r2SCAN gives the cobalt nickel germanide CoNiGe4 (R-3m, #166) (at a pressure of 5 GPa) (remark: without LO-TO splitting) a highest-frequency Γ mode without LO–TO splitting of 265 cm^-1.

r2SCAN+SOC predicts that HfTaSi (P4/nmm) has an electronic DOS in a window of about ±0.4 eV centered on the Fermi energy of 0.397 states/eV per atom.

PBEsol+D3(BJ) predicts that BaTeI (Immm, #71) (remark: without LO-TO splitting) has a highest-frequency Γ mode without LO–TO splitting of 161 cm^-1.

r2SCAN predicts that the Pt-Cd-Ag compound PtCdAg2 (P-6m2, #187) has a computed band gap of 0.0 eV.

r2SCAN predicts that TeO3 (tellurium trioxide) (R-3c, #167) (-3% (0001) biaxial strain) (remark: without LO-TO splitting) has a highest-frequency Γ mode without LO–TO splitting of 866 cm^-1.

vdW-DF-cx predicts that TiS2 (titanium disulfide) (I41/amd, #141) has a volume per atom of 19 Å3/atom. In experiments on TiS2 (C2/m), the volume is 39.12 Å³/atom (diffraction).

r2SCAN+rVV10 gives the Ti-Rh-Li compound TiRh2Li (P4/mmm, #123) an E_form of -0.6 eV per atom.

r2SCAN gives the Ag-Cu compound Ag2Cu3 (C2/m, #12) an average distance from the Ag site to its 12 nearest neighbors of 2.708 Å.